Computed values

In the lab, unstrained Ge3N4 (P63/m) shows a = 8.032 Å (powder diffraction). In the lab, unstrained Ge3N4 (phase not stated) shows a density of 5.25 g/cm³ (300 K). beta-Ge3N4 (space group P63/m) (-0.75% biaxial strain in the (0001) plane) was studied in DFT-PBEsol, where its lattice constant a equals 7.996 Å, its lattice constant c equals 3.096 Å, its density equals 5.307 g/cm³, its mean distance to the nearest neighbour equals 1.830 Å, its shortest distance from N to its first shell of neighbours equals 1.826 Å and its longest distance from N to its first shell of neighbours equals 1.842 Å. Within DFT-PBEsol, Fe6CuSn4 (space group R-3m) (at 10 GPa) is found to have a lattice constant a of 5.173 Å, a lattice constant c of 19.93 Å, a density of 9.420 g/cm³, a mean distance to the nearest neighbour of 2.471 Å, a shortest distance from Fe to its first shell of neighbours of 2.431 Å and a longest distance from Fe to its first shell of neighbours of 2.742 Å. RbLaCuO3 (space group Imm2) (at 2 GPa) was studied in DFT-PBEsol, where its lattice constant a equals 3.625 Å, its lattice constant b equals 4.024 Å, its lattice constant c equals 12.27 Å, its density equals 6.232 g/cm³ and its mean distance to the nearest neighbour equals 2.096 Å. Within PBE+U, Gd3Pt2Ga5Ge4 (space group Immm) is found to have a lattice constant a of 4.228 Å, a lattice constant b of 10.43 Å and a lattice constant c of 12.36 Å. Within DFT-PBE, Ni9Pt2Pd (space group P4/mmm) is found to have a lattice constant a of 3.651 Å, a lattice constant c of 10.95 Å, a density of 11.66 g/cm³ and a mean distance to the nearest neighbour of 2.579 Å. In experiments on TiO2 (C2/m), a = 12.197, b = 3.754, c = 6.535 Å (on the paper's own axes). In experiments on unstrained TiO2 (TiO2(B), monoclinic, C2/m), the density is 3.73 g/cm³. Within DFT-PBEsol, TiO2(B) (+0.75% biaxial strain in the (100) plane) is found to have a lattice constant a of 12.11 Å, a lattice constant b of 3.762 Å, a lattice constant c of 6.586 Å, a density of 3.705 g/cm³, a mean distance to the nearest neighbour of 1.857 Å and a shortest distance from Ti to its first shell of neighbours of 1.771 Å. An atomically thin sheet of WS2 was studied in DFT-PBEsol, where its lattice constant a equals 3.146 Å, its mean distance to the nearest neighbour equals 2.400 Å and its height between the outermost atoms equals 3.136 Å. Within DFT-PBEsol, W3Ni2Al4 (space group C222) is found to have a lattice constant a of 4.717 Å, a lattice constant b of 8.053 Å, a lattice constant c of 6.669 Å, a density of 10.19 g/cm³ and a mean distance to the nearest neighbour of 2.532 Å. A sheet of MoSSe was studied in DFT-PBEsol, where its lattice constant a equals 3.158 Å, its mean distance to the nearest neighbour equals 2.449 Å and its height between the outermost atoms equals 3.344 Å. Within DFT-PBE, CdZnSi (space group P-6m2) (at 12 GPa) is found to have a lattice constant a of 4.104 Å, a lattice constant c of 10.28 Å, a density of 6.841 g/cm³, a mean distance to the nearest neighbour of 2.533 Å, a shortest distance from Si to its first shell of neighbours of 2.370 Å and a change in volume of -14.28 %. VNbAs2Cl2 (space group P2/m) (+2% biaxial strain in the (010) plane) was studied in DFT-PBEsol, where its lattice constant a equals 6.027 Å, its lattice constant b equals 3.229 Å, its lattice constant c equals 6.609 Å, its density equals 5.167 g/cm³, its mean distance to the nearest neighbour equals 2.458 Å and its shortest distance from Cl to its first shell of neighbours equals 2.386 Å. Within DFT-PBE, In5AlP6 (space group Pm) (+1% biaxial strain in the (001) plane) is found to have a lattice constant a of 7.271 Å, a lattice constant b of 4.200 Å, a lattice constant c of 10.13 Å, a density of 4.225 g/cm³, a mean distance to the nearest neighbour of 2.521 Å and a shortest distance from In to its first shell of neighbours of 2.563 Å. ZrNbN2 (space group P4/mmm) (-1% uniaxial strain along [110]) was studied in DFT-PBE, where its lattice constant a equals 3.174 Å, its lattice constant c equals 4.518 Å, its density equals 7.742 g/cm³, its mean distance to the nearest neighbour equals 2.231 Å, its shortest distance from Zr to its first shell of neighbours equals 2.231 Å and its longest distance from Zr to its first shell of neighbours equals 2.259 Å. Within DFT (LDA), LiAg2 (space group P2/m) is found to have a lattice constant a of 4.684 Å, a lattice constant b of 2.857 Å, a lattice constant c of 6.839 Å, a density of 8.215 g/cm³, a mean distance to the nearest neighbour of 2.668 Å and a β of the conventional cell of 100.4 °. Within PBE+U, brownmillerite-type Ca2CoAlO5 is found to have a lattice constant a of 14.57 Å, a lattice constant b of 5.649 Å and a lattice constant c of 5.279 Å. Hf3TiO8 (space group Cmmm) was studied in DFT-r2SCAN, where its lattice constant a equals 7.031 Å, its lattice constant b equals 9.962 Å, its lattice constant c equals 3.529 Å, its density equals 9.557 g/cm³ and its mean distance to the nearest neighbour equals 2.133 Å. Fe5GaC2 (space group I4/mcm) was studied in DFT-PBE, where its lattice constant a equals 5.630 Å and its lattice constant c equals 10.04 Å. ordered Zr0.2Ti0.8N (space group R-3m) was studied in DFT-PBEsol, where its lattice constant a equals 3.026 Å, its lattice constant c equals 37.09 Å, its density equals 5.975 g/cm³, its mean distance to the nearest neighbour equals 2.126 Å, its shortest distance from Ti to its first shell of neighbours equals 2.107 Å and its longest distance from Ti to its first shell of neighbours equals 2.123 Å. Within DFT-r2SCAN, Sc2TaNbO8 (space group P2) (-2.25% uniaxial strain along [001]) is found to have a lattice constant a of 4.872 Å, a lattice constant b of 5.719 Å, a lattice constant c of 4.999 Å, a density of 5.864 g/cm³, a mean distance to the nearest neighbour of 1.944 Å and a shortest distance from O to its first shell of neighbours of 1.877 Å. Within DFT-r2SCAN, MgCd2S3 (space group Cmc21) is found to have a lattice constant a of 4.118 Å, a lattice constant b of 21.36 Å, a lattice constant c of 6.672 Å, a density of 3.909 g/cm³ and a mean distance to the nearest neighbour of 2.481 Å. As measured, Ba2TiSi2O8 (P4bm) has a = 8.542, c = 5.22 Å (fresnoite, ceramic, 298 K, Rietveld powder XRD) and a density of 4.45 g/cm³ (fresnoite, single crystal). Within DFT-PBE, fresnoite (Ba2TiSi2O8) is found to have a lattice constant a of 8.622 Å, a lattice constant c of 5.313 Å, a density of 4.261 g/cm³ and a mean distance to the nearest neighbour of 1.804 Å. Within PBE+D3(BJ), ordered W0.5Mo0.5S2 (space group C2/m) (at 6 GPa) is found to have a lattice constant a of 23.65 Å, a lattice constant b of 3.105 Å, a lattice constant c of 5.378 Å, a density of 7.048 g/cm³, a mean distance to the nearest neighbour of 2.385 Å and a shortest distance from W to its first shell of neighbours of 2.383 Å. Within DFT-PBEsol, Ge9Si (space group I-4m2) is found to have a lattice constant a of 4.001 Å, a lattice constant c of 28.12 Å, a density of 5.031 g/cm³, a mean distance to the nearest neighbour of 2.441 Å, a shortest distance from Ge to its first shell of neighbours of 2.416 Å and a longest distance from Ge to its first shell of neighbours of 2.455 Å. La2Ni4GeP3 (space group P4mm) was studied in DFT-PBE, where its lattice constant a equals 4.045 Å and its lattice constant c equals 9.745 Å.